anatase TiO2 (I41/amd), K substituting for Ti, 1 in 10 by OFR2 -> calculated largest eigenvalue gap in the neighborhood of the Fermi level 1.613 eV, calculated E_LUMO − E_HOMO 0.000 eV; vs experiment: undoped TiO2 (anatase, I41/amd): band gap = 3.21 eV (powder, UV-vis diffuse reflectance)
Ag3PSe4 (Pmn21), Ru substituting for P, 1 in 4 by TASK -> calculated largest eigenvalue gap in the neighborhood of the Fermi level 0.464 eV, calculated E_LUMO − E_HOMO 0.147 eV